| Crystal | Symmetry | System | measured | Method | Remark | Mean atomic volume [Å³/atom] |
|---|---|---|---|---|---|---|
| TaYN2O | Pmc21 | under 5 GPa | - | MACE-MPA-0 (machine-learned potential) | doubtful: it relaxed to a cell whose proportions differ from the given one's by over 8% | 12.6 |
| Ga5CoLa3 | P-62m | - | - | PET-OMat-S (machine-learned potential) | - | 22.1 |
| CdAu3 | I4/mmm | - | CdAu3 (P4/mmm): volume 17.46 Å³/atom (diffraction) | PET-OMat-S (machine-learned potential) | - | 18.6 |
| La6Bi3PSe2 | C2/m | - | - | HSE06 hybrid DFT | - | 32.0 |